Simulation summary

[DFT-PBE] Hg2ZnS2Se (space group No. 156), bromine incorporated on the sulfur sublattice (next to 4 Hg), Br doping level: 12.5%: cell parameter a = 4.189 angstrom, cell length c = 10.56 angstrom, mean dopant–neighbour distance over the 4 closest atoms = 2.992 angstrom, volume change per atom = 3.603 %
[DFT-PBE] Ta2NbGe6 (space group No. 21), tungsten incorporated on the tantalum sublattice, 1 in every 8 substituted: cell parameter a = 5.000 angstrom, b lattice parameter = 8.654 angstrom, cell length c = 6.798 angstrom, mean dopant–neighbour distance over the 10 closest atoms = 2.793 angstrom, volume change per atom = -0.485 %
[DFT-PBEsol] Heusler TiRu2Al (space group Fm-3m), Pt substituting for Ru, 1 in 16: cell parameter a = 6.030 angstrom, mean dopant–neighbour distance over the 8 closest atoms = 2.650 angstrom, volume change per atom = 0.281 %
[DFT-PBEsol] Ni4GeSi3 (space group No. 146): cell parameter a = 6.361 angstrom, cell length c = 7.896 angstrom
[PBE+D3(BJ)] CuSb2GaTe5 (space group No. 156): cell parameter a = 4.127 angstrom, cell length c = 16.32 angstrom
[DFT-PBE] Ta6C2N (space group No. 149): cell parameter a = 5.379 angstrom, cell length c = 4.944 angstrom, mass density = 15.06 g/cm³, average nearest-neighbor distance ⟨d_NN⟩ = 2.176 angstrom, minimum interatomic distance = 2.174 angstrom
[DFT-PBE] SiSn (space group No. 160), gallium incorporated on the silicon sublattice (site 5 of 5), Ga doping level: 20%: cell parameter a = 4.214 angstrom, cell length c = 54.59 angstrom, mean dopant–neighbour distance over the 4 closest atoms = 2.638 angstrom, volume change per atom = 0.836 %
[DFT-PBE] Hf3ZrO8 (space group P-4m2), Ti substituting for Zr, 1 in 4: cell parameter a = 3.589 angstrom, cell length c = 10.46 angstrom, mean dopant–neighbour distance over the 4 closest atoms = 1.892 angstrom, volume change per atom = -0.636 %
[DFT-PBEsol] alpha-dicobalt silicide: cell parameter a = 4.806 angstrom, b lattice parameter = 3.672 angstrom, cell length c = 6.970 angstrom, mass density = 7.883 g/cm³, average nearest-neighbor distance ⟨d_NN⟩ = 2.281 angstrom, minimum interatomic distance = 2.269 angstrom [lab value: a = 4.918, b = 3.738, c = 7.109 Å (diffraction, on the paper's own axes), density = 7.46 g/cm³ (X-ray)]
[DFT-PBEsol] orthorhombic InS (space group Pnnm), Cd substituting for In, 6.25% Cd: cell parameter a = 4.206 angstrom, b lattice parameter = 10.84 angstrom, cell length c = 3.939 angstrom, mean dopant–neighbour distance over the 4 closest atoms = 2.642 angstrom, volume change per atom = -2.809 %
[DFT-PBE] TiPdSi2 (space group No. 11), tin incorporated on the silicon sublattice (9-fold site), Sn doping level: 6.25%: cell parameter a = 4.938 angstrom, b lattice parameter = 3.608 angstrom, cell length c = 6.975 angstrom, mean dopant–neighbour distance over the 9 closest atoms = 2.777 angstrom, volume change per atom = 2.245 %
[DFT-r2SCAN] PbMgSeTe (space group No. 160), gallium incorporated on the lead sublattice, 1 in every 7 substituted: cell parameter a = 4.219 angstrom, cell length c = 21.33 angstrom, mean dopant–neighbour distance over the 6 closest atoms = 3.130 angstrom, volume change per atom = -1.231 %
[DFT-PBE] Y2Tl5In (space group No. 139): cell parameter a = 6.764 angstrom, cell length c = 9.429 angstrom
[DFT-PBE] Mg2ZnO3 (space group No. 164): cell parameter a = 3.028 angstrom, cell length c = 7.394 angstrom
[DFT-r2SCAN] YAl4N5 (space group No. 12), hafnium incorporated on the aluminum sublattice (6-fold site), 1 in every 24 substituted: cell parameter a = 9.816 angstrom, b lattice parameter = 2.964 angstrom, cell length c = 7.690 angstrom, mean dopant–neighbour distance over the 6 closest atoms = 2.170 angstrom, volume change per atom = 1.794 %
[r²SCAN+D3(BJ)] ZrTe5 (zirconium pentatelluride) (space group No. 63): cell parameter a = 4.016 angstrom, b lattice parameter = 14.74 angstrom, cell length c = 13.67 angstrom [lab value: a = 3.987, b = 14.53, c = 13.724 Å (on the paper's own axes)]
[DFT-r2SCAN] InGaN2 (space group P3m1), Hg substituting for In, 1 in 9: cell parameter a = 3.355 angstrom, cell length c = 5.564 angstrom, mean dopant–neighbour distance over the 4 closest atoms = 2.240 angstrom, volume change per atom = 0.380 %
[DFT-r2SCAN] Sc5AlN6 (space group C2/m), Hf substituting for Sc (site 1 of 3), 1 in 10: cell parameter a = 16.29 angstrom, b lattice parameter = 3.136 angstrom, cell length c = 5.455 angstrom, mean dopant–neighbour distance over the 6 closest atoms = 2.199 angstrom, volume change per atom = -0.083 %
[DFT-r2SCAN] LaIrGe3 (space group No. 107), silicon incorporated on the germanium sublattice (4-fold site), Si doping level: 6.67%: cell parameter a = 4.439 angstrom, cell length c = 10.08 angstrom, mean dopant–neighbour distance over the 4 closest atoms = 2.540 angstrom, volume change per atom = -0.609 %
[DFT-r2SCAN] Sc2TaVO8 (space group No. 82): cell parameter a = 4.935 angstrom, cell length c = 10.53 angstrom, mass density = 5.823 g/cm³, average nearest-neighbor distance ⟨d_NN⟩ = 1.868 angstrom, average distance from Sc to its 8 nearest neighbors = 2.232 angstrom
[DFT-PBE] B2 caesium bromide: cell parameter a = 4.392 angstrom, mass density = 4.171 g/cm³, average nearest-neighbor distance ⟨d_NN⟩ = 3.804 angstrom, average distance from Cs to its 8 nearest neighbors = 3.804 angstrom [lab value: a = 4.29 Å (cubic CsCl type, quoted experimental value), density = 4.44 g/cm³ (CsCl type, 293 K)]
[DFT-PBEsol] Fe3PtNi8 (space group No. 47), cobalt incorporated on the nickel sublattice (site 1 of 5), Co doping level: 6.25%: cell parameter a = 3.563 angstrom, b lattice parameter = 3.543 angstrom, cell length c = 10.53 angstrom, mean dopant–neighbour distance over the 12 closest atoms = 2.474 angstrom, volume change per atom = 0.088 %
[DFT-PBEsol] In2GaAlSb4 (space group No. 156), at a (0001) biaxial strain of -2.4%, indices referred to the ordered structure's axes: cell parameter a = 4.356 angstrom, cell length c = 14.89 angstrom
[DFT-PBEsol] rutile germanium oxide: cell parameter a = 4.428 angstrom, cell length c = 2.884 angstrom, mass density = 6.144 g/cm³, average nearest-neighbor distance ⟨d_NN⟩ = 1.884 angstrom, minimum interatomic distance = 1.884 angstrom [lab value: a = 4.395, c = 2.859 Å (rutile), density = 6.239 g/cm³ (α, tetragonal, 293 K)]